First-principles data

Crystal & Symmetry & Case & measured & Method & Remark & Result \\
\hline
Li$_{2}$SrGa$_{2}$ & I4/mmm, No. 139 & +2% biaxial strain in the (001) plane & - & PET-OMat-S (machine-learned potential) & without LO-TO splitting & ω$_{max}$(Γ) 318 cm⁻¹ \\
CoCu & P$\bar{6}$m2, No. 187 & - & - & PET-OMat-S (machine-learned potential) & - & E$_{f}$ 0.15 eV atom⁻¹ \\
Ba$_{2}$ZrS$_{4}$ & I4/mmm, No. 139 & +1% biaxial strain in the (001) plane & - & PBEsol & - & lattice strain perpendicular to the (001) planes -0.541 % \\
CdPbS$_{2}$ & P3m1, No. 156 & - & - & PBE+D3(BJ) & - & wavenumber of the lowest-lying optical phonon at the Brillouin zone centre (negative if imaginary) 13.57 cm⁻¹ \\
FeSb & P63/mmc & - & - & LDA (VWN) & - & net magnetization 0.62 Bohr magnetons per atom \\
sodium gallium hydride & P4$_{2}$/nmc, No. 137 & - & - & AM05 & - & hole effective mass (harmonic mean over directions) 0.901 m_0 \\
Zn$_{2}$CrGe$_{2}$ & Imm2, No. 44 & - & - & BLYP & doubtful: it relaxed to a cell whose proportions differ from the given one's by over 8% & net magnetization 0.72 Bohr magnetons per atom \\
ZrTi$_{3}$Si$_{4}$ & Pm, No. 6 & at 2 GPa & - & PET-OMat-S (machine-learned potential) & - & average volume per atom 15.5 Å³/atom \\
rutile niobium dioxide & P4$_{2}$/mnm, No. 136 & - & NbO2 (I41/a): volume 11.68 Å³/atom (diffraction) & AM05 & - & average volume per atom 11.9 Å³/atom \\
rocksalt zirconium nitride & Fm$\bar{3}$m, No. 225 & - & - & optB88-vdW & - & N(E) within ~0.2 eV of E$_{F}$ 0.338 states/eV per atom; average electron speed at the Fermi level 10.15 10⁵ m/s \\
Fe$_{4}$CoPt$_{3}$ & I4/mmm, No. 139 & +2.4% biaxial strain in the (001) plane & - & r²SCAN & - & net magnetization 1.95 Bohr magnetons per atom \\
Hf$_{3}$ZrSe$_{8}$ & C2/m, No. 12 & C2/m order & - & HSE06@PBE & - & calculated bandgap 1.21 eV \\
silica & Pna2$_{1}$, No. 33 & +0.75% shear strain between [100] and [010] & - & MACE-MPA-0 (machine-learned potential) & - & ΔE vs. the undeformed cell 0.067 meV atom⁻¹; shearing stress (τ) 0.189 GPa \\
In$_{2}$GaAlO$_{6}$ & Cm, No. 8 & +4.5% biaxial strain in the (001) plane, other dimensions held & - & MACE-MPA-0 (machine-learned potential) & - & ΔE vs. the undeformed cell 35.61 meV atom⁻¹; mean biaxial stress (tension positive) 8.997 GPa \\
IrPt$_{2}$NiSi$_{2}$ & R$\bar{3}$m, No. 166 & - & - & AM05 & - & calculated bandgap 0.00 eV \\
NbCoAl$_{10}$ & R$\bar{3}$, No. 148 & - & - & PET-OMat-S (machine-learned potential) & - & bulk modulus B$_{0}$ 101 GPa \\